With DFT-PBE, we obtain for ZrO2 (space group Pca21) a V/N of 11.6 Å3/atom. Measurements on ZrO2 (Pca21) find a volume of 11.28 Å³/atom (diffraction).
With DFT-PBE, we obtain for a neutral silicon-site vacancy (V_Si) in cubic SiAs2 (As-rich environment, 24 atoms per supercell) a formation energy E_f of 1.58 eV.
Calculations on a free-standing 2D crystal of W3TeSe5 with HSE06+D3(BJ)-ATM yield a computed band-gap energy of 2.01 eV.
With DFT (r2SCAN), we obtain for a neutral Al-on-Si antisite in SrAlSi (space group P-6m2) (24-atom cell) a density of states N(E) averaged over approximately EF ± 0.4 eV of 0.353 states/eV per atom.